Simulation summary

With GGA-PBEsol, we obtain for AsO6Pb2Ta [Amm2] (at the lattice parameters of Pb2SbTaO6) a calculated direct band gap of 1.528 eV.

Calculations on NbAs [I41md] (on the lattice of NbP) with HSE yield a calculated energy band gap of 0.00 eV. When unstrained NbAs (I41md) is measured, the band gap is 0 eV (metallic, no gap).

Calculations on AlPbRh4Zr2 [R-3m] with TPSS yield a N(E) within ~0.2 eV of EF of 0.606 states/eV per atom.

Calculations on HfO9Sr3Ti2 [P4/mmm] with GGA-PBE yield an a-axis lattice constant of 4.028 Å, a lattice parameter c of 11.98 Å, a mass density of 5.819 g/cm3, a mean distance to the closest neighbouring atom of 2.141 Å, a minimum first-shell distance around O of 1.931 Å and a longest O bond length in the first coordination shell of 2.108 Å.

With MACE-MPA-0 (machine-learned potential), we obtain for AlN2Y [P-6m2] (remark: without LO-TO splitting) a highest Γ-point phonon frequency of 652 cm-1.

With GGA-PBE, we obtain for a sheet of MoTe2 (-1.5% biaxial strain in its plane) an E_vac − EF of 4.36 eV.

Calculations on α-cristobalite silica with GGA-PBEsol yield a mass density of 2.275 g/cm3, a mean distance to the closest neighbouring atom of 1.630 Å, an a-axis lattice constant of 5.015 Å and a smallest separation between any silicon atom and another atom of 1.630 Å. In experiments on it, the density is 2.3 g/cm³ (cristobalite, tetragonal) and a = 4.97, c = 6.93 Å (low cristobalite).

Calculations on AgZr3 [Pm-3m] with EAM (force field) yield a lowest optical-branch frequency at the BZ center (negative for an imaginary mode) of 119.4 cm-1.

With GGA-PBE, we obtain for AlIn2P3 [P3m1] (under biaxial strain of +1% in the (11-20) plane) a strain along the (11-20) plane normal of -0.620 %.

Calculations on a two-dimensional (2D) nanosheet of ordered WSe1.5S0.5 with PET-OMAD-S (machine-learned potential) (remark: without LO-TO splitting) yield a highest Γ-point phonon frequency of 392 cm-1.

With HSE06@PBE, we obtain for MgPbSe2 [P3m1] a calculated direct band gap of 2.002 eV.

With GGA-PBEsol, we obtain for MoO6Re [P4mm] (uniaxial [100] strain of +3%, laterally clamped) a N(E) within ~0.2 eV of EF of 0.169 states/eV per atom and a σ (uniaxial, tension positive) of 10.51 GPa.

With LDA, we obtain for LaO7ScSi2 [C2] a CBM effective mass of 2.00 m_e.

With GW (G0W0 from PBE), we obtain for rock-salt rubidium bromide (under 1 GPa) a calculated direct band gap of 6.803 eV. As measured, RbBr (Fm-3m) at ambient pressure has a band gap of 7.7 eV (single crystal).

With SevenNet-0 (machine-learned potential), we obtain for Ba2NbO6Ru [Pmmm] (remark: without LO-TO splitting) a highest Γ-point phonon frequency of 585 cm-1.

Calculations on Pd2Pt [P-3m1] with GGA-PBE yield an average volume per atom of 15.4 Å³ per atom.

Calculations on Fe7Pt [Im-3m] with LDA yield a mass density of 10.71 g/cm3, a mean distance to the closest neighbouring atom of 2.453 Å, an a-axis lattice constant of 5.664 Å and a Pt-site bond length averaged over the 8 nearest neighbours of 2.453 Å.

With GGA-PBEsol, we obtain for AlCrRu2 [Fm-3m] (at the lattice parameters of CrFe2Al) a net magnetization of 0.19 μB per atom.

With GGA-PBE, we obtain for Hg3Bi2 [P-3m1] (remark: doubtful) a N(E) within ~0.2 eV of EF of 0.519 states/eV per atom.

Calculations on wurtzite silicon carbide (initial structure: wurtzite) with vdW-DF-cx yield a formation enthalpy of -0.24 eV/atom. As measured, SiC (3C, F-43m) has a formation enthalpy of -62.7 kJ/mol (298 K).

With HSE06@PBE, we obtain for CaHgOS [P63mc] (under biaxial strain of -1.6% in the (0001) plane) a calculated energy band gap of 1.72 eV.

With GGA-PBEsol, we obtain for Ir3LaSi2 [P6/mmm] a mass density of 12.91 g/cm3, a mean distance to the closest neighbouring atom of 2.573 Å, an a-axis lattice constant of 5.592 Å, a lattice parameter c of 3.665 Å and a Si-site bond length averaged over the 6 nearest neighbours of 2.442 Å.

Calculations on AgFeZrO4 [Pnma] with PBE+U yield an average volume per atom of 12.9 Å³ per atom.

Calculations on NaInCl4 (sodium tetrachloroindate) [R-3m] (under 4.5 GPa) with PET-MAD-S 1.6 (machine-learned potential) yield an average volume per atom of 21.6 Å³ per atom.